Computed values

DFT (r2SCAN) gives Y6Al2SiS14 (space group P3) an average volume per atom of 21.0 Å³/atom. r2SCAN+U gives Ni2GaO2(BO3) (space group Pbam) a square root of the per-axis mean-square displacement (MSD) of Ni at 298 K of 0.063 angstrom, a square root of the per-axis mean-square displacement (MSD) of Ga at 298 K of 0.061 angstrom, a square root of the per-axis mean-square displacement (MSD) of B at 298 K of 0.064 angstrom and a square root of the per-axis mean-square displacement (MSD) of O at 298 K of 0.068 angstrom. DFT (r2SCAN) predicts that tellurium trioxide (space group P6_322, #182) has a maximum squared thickness-shear coupling factor of 2.2 %, a largest effective e31 of a substrate-clamped film of 1.16 C/m2 and a maximum thin-film energy harvesting figure of merit of 13.5 GPa. r2SCAN with spin–orbit coupling predicts that electrons in the conduction band of mercury cadmium zinc selenide Hg2Cd2ZnSe5 (space group I-4m2, #119) (remark: The undoped crystal's own electrons and holes change the coefficient by 10 μV/K or more up to 10¹⁸ per cm³ at 600 K and up to 10¹⁸ at 900 K, and the second set's often at heavier doping and lower temperature too. Those values hang on the gap, and on giving electrons and holes the same relaxation time. r2SCAN usually makes a gap too narrow. HSE06 gives these bands a gap of 0.68 eV) has a Seebeck coefficient S at T = 300 K and doping concentration 1e+18 cm⁻³ of -128 uV/K and a Seebeck coefficient S at T = 300 K and doping concentration 1e+19 cm⁻³ of -45 uV/K. HSE06 with spin–orbit coupling predicts that the magnesium mercury sulfide MgHgS2 (space group P3m1, #156) has a carrier concentration n = p in the undoped material at 900 K of 9.9e+14 per cm³. r2SCAN+rVV10 predicts that the barium gadolinium selenide BaGd2Se4 (space group Pnma, #62) has a square root of the per-axis mean-square displacement (MSD) of Ba at 298 K of 0.100 angstrom, a square root of the per-axis mean-square displacement (MSD) of Gd at 298 K of 0.092 angstrom and a square root of the per-axis mean-square displacement (MSD) of Se at 298 K of 0.096 angstrom. DFT (r2SCAN) predicts that the gallium aluminum chromium sulfide GaAl2CrS6 (space group C2/c, #15) (at a temperature of 300 K) has a size of cubic forces relative to harmonic forces in per cent for classical thermal motion of 17, a Γ_4ph as a percentage of Γ_total for heat-carrying phonons of 10 and a percentage of κ_lat carried by phonon coherences of 7. DFT (r2SCAN) predicts that SiPN3 (space group Cc, #9) has an optical permittivity ε_opt of 3.94, an ionic contribution to the dielectric constant of 3.71, an index of refraction (n) of 1.99, a birefringence δ of 0.121, a R (below Eg) of 0.109 and an electronic part of the polarisability (αel) of 6.63 Å³ per formula unit. hybrid DFT (HSE06) predicts that the barium yttrium indium telluride Ba2YInTe5 (space group Cmc2_1, #36) has an optical permittivity ε_opt of 7.28, an index of refraction (n) of 2.70, a birefringence δ of 0.146, a R (below Eg) of 0.211 and an electronic part of the polarisability (αel) of 52.7 Å³ per formula unit. r2SCAN+rVV10 predicts that cubic K2PtBr6 (space group Fm-3m) (remark: has imaginary modes; without LO-TO splitting) has a highest Γ-point phonon frequency of 239 1/cm. As measured, K2PtBr6 (Fm-3m) has a highest zone-centre phonon of 251 cm⁻¹ (cubic, powder, infrared and INS). DFT (r2SCAN) gives Y2Hf2O5S2 (space group I4/mmm, #139) a formation energy of -3.39 eV/atom. HSE06 with spin–orbit coupling predicts that electrons in the conduction band of strontium zinc oxide SrZn2O3 (space group Immm, #71) has a Seebeck coefficient S at T = 300 K and doping concentration 1e+18 cm⁻³ of -342 uV/K, a Seebeck coefficient S at T = 300 K and doping concentration 1e+19 cm⁻³ of -159 uV/K and a Seebeck coefficient S at T = 300 K and doping concentration 1e+20 cm⁻³ of -44 uV/K.